Simulation summary

When Ca₂PtAu (space group Amm2, #38) is calculated with WC, the density of states within about 0.2 eV of the Fermi level is 0.349 states/eV per atom and the mean Fermi velocity is 6.790 10⁵ m/s. When LiNbIrAl (space group P-42m) is calculated with HSEsol, the volume is 14.4 Å³/atom. We ran LDA on RbLiGeF₆ (space group P312, #149) and found that its bulk modulus is 44 GPa. When Cd₄HgSTe₄ (space group R3m, #160) is calculated with Stillinger-Weber (force field), the bulk modulus is 46 GPa. We ran r2SCAN+D3(BJ) on C₂₆H₁₈Se₂ (space group P1̄, #2) (remark: doubtful: the cell isn't fully relaxed) and found that its volume is 10.4 Å³/atom. In the lab, C26H18Se2 (P-1) shows a volume of 11.06 Å³/atom (292 K, diffraction). We ran PET-OMAD-S (machine-learned potential) on TaRh₄Al₅ (space group P4/mmm, #123) and found that its elastic constant C44 is 116.8 GPa, its Poisson's ratio (Hill average) is 0.278, its longitudinal speed of sound in a polycrystal is 5.954 km/s, its transverse speed of sound in a polycrystal is 3.302 km/s and its elastic Debye temperature is 457.1 K. We ran PBEsol+D3(BJ) on SnH₂F₂ (space group C2/c, #15) (at p = 1 GPa) and found that its calculated band gap is 4.72 eV. When Ba₆NiAu (space group P3̄1c, #163) is calculated with PBEsol, the volume is 46.9 Å³/atom. When MgLa2FeS6 (space group R-3) is calculated with r2SCAN, the density of states within about 0.2 eV of the Fermi level is 0.228 states/eV per atom, the spin polarisation near the Fermi level is 73.06 % and the largest spin moment on one atom is 3.480 μB. When Al6BAs7 (space group R3m) (on the lattice of Al6BP7) is calculated with r2SCAN, the mean distance to the nearest neighbour is 2.290 Å and the mean distance from the As site to its first shell of neighbours is 2.322 Å. When cubic lanthanum aluminium oxide is calculated with PBEsol+D3(BJ), the volume is 10.6 Å³/atom. In experiments on LaAlO3 (Pm-3m), the volume is 11.11 Å³/atom (diffraction). We ran r2SCAN on SrLa₂TaO₆ (space group R3̄, #148) (at the lattice parameters of SrLa₂RuO₆) and found that its density of states within about 0.2 eV of the Fermi level is 0.471 states/eV per atom. When La₃Y₂LuO₉ (space group P3m1, #156) (biaxially strained by -2.25% in the (101̄0) plane) is calculated with CHGNet 0.3.0 (machine-learned potential), the energy relative to the unstrained cell is 2.111 meV/atom and the mean in-plane stress, positive in tension is -1.332 GPa. We ran DD-RSH-CAM on Sn₂S₃Se (space group P1, #1) and found that its calculated band gap is 1.92 eV. When AgGaClBr₃ (space group P1, #1) is calculated with PBEsol+D3, the calculated band gap is 2.73 eV. When TiTa2WS8 (space group P2/m) is calculated with BEEF-vdW, the density of states within about 0.4 eV of the Fermi level is 0.485 states/eV per atom. We ran vdW-DF3-opt2 on SbCl5 (space group P21/c) (at 4 GPa) and found that its calculated band gap is 1.58 eV. When Mo₂Co₃Pt₂Ni (space group I4̄m2, #119) is calculated with r2SCAN, the net magnetic moment is 0.54 μB/atom. We ran WC on La₂ScAlO₆ (space group C2/m, #12) and found that its volume is 12.0 Å³/atom. We ran LDA on LaNiO₂ (space group P4/mmm, #123) and found that its volume is 12.4 Å³/atom. When α-TeVO₄ (space group P2₁/c, #14) is calculated with PBEsol, the volume is 12.3 Å³/atom. Experimentally, it has a volume of 12.78 Å³/atom (diffraction). When SrLu₂HfO₆ (space group R3̄, #148) is calculated with PBEsol, the formation energy is -3.42 eV/atom. When Ta₄CrW₃N₄ (space group I4mm, #107) (biaxially strained by +1.5% in the (001) plane) is calculated with HISS, the calculated band gap is 0.00 eV. When Ti3AuIn2 (space group P4/mmm) (-1.5% biaxial strain in the (001) plane) is calculated with optB88-vdW, the calculated band gap is 0.00 eV.